vdW-DF3-opt2 predicts that V3Te4 [P63/m] has a DOS within ~0.4 eV of EF of 0.744 states/eV per atom.
r2SCAN predicts that Rb2TaCl6 [Fm-3m] has a D_calc of 3.684 g/cc, a ⟨dNN⟩ of 2.663 Å, a length of lattice vector a of 10.06 Å and a mean distance between the tantalum site and the 6 closest atoms of 2.407 Å. As measured, it has a = 10.069 Å (cubic K2PtCl6-type, 300 K, powder XRD).